crystal & space group & system & expt. & method & remark & result \\
\hline
HfZr₃O₈ & Pmm2 & +4.5% [100]/[010] shear strain & - & GGA-PBEsol & doubtful & hole effective mass (harmonic mean over directions) 1.216 m_e \\
YIn₂AlO₆ & R3 & - & - & r²SCAN & - & effective mass of electrons 0.33 m_e \\
NaBiHfTiO6 & F-43m & - & - & HSE & - & calculated bandgap energy 2.42 eV \\
HgSnBi2 & R3m & - & - & PET-MAD-S 1.6 (machine-learned potential) & without LO-TO splitting & highest phonon wavenumber at q = 0 (without LO–TO splitting) 160 cm^-1 \\
Y2ScInN4 & R-3m & - & - & PBE0 & - & calculated bandgap energy 2.50 eV \\
HfTe₂ & - & free-standing 2D crystal, using the VTe₂ cell parameters & - & GGA-PBEsol & - & work function 4.37 eV \\
Sn₅S₄Se & I4/mmm & - & - & PET-OMat-S (machine-learned potential) & without LO-TO splitting & highest phonon wavenumber at q = 0 (without LO–TO splitting) 206 cm^-1 \\
MgNiPBr & Pmm2 & - & - & GGA-PBEsol & - & volume 21.5 Å^3/atom \\
Tl-2201 (Tl₂Ba₂CuO₆) & I4/mmm & (100) biaxial strain, ε = +0.75% & - & GGA-PBE & doubtful & out-of-plane strain ε_⊥ for the (100) orientation -0.503 % \\
Mg₂Zn₃O₅ & R3̄m & +2% strain applied along the [112̄0] axis & Zn0.6Mg0.4O (alloy, wurtzite, P63mc): optical gap = 4.35 eV (film, 298 K, direct-gap plot, excitonic edge, barrier layer, optical transmittance) & GGA-PBE & - & calculated minimum vertical band gap 1.572 eV \\
HfNb3Si4 & Pm & +2.4% uniaxial strain along [100] & - & GGA-PBEsol & - & mean density of states in a window of roughly ±0.2 eV centred on E_F 0.525 states/eV per atom \\
Sc₂O₃ & R3̄c & +2% [0001] uniaxial strain, lateral dimensions fixed & unstrained Sc2O3 (Ia-3): static permittivity = 14 & GGA-PBEsol & - & ε(0) 21.7 \\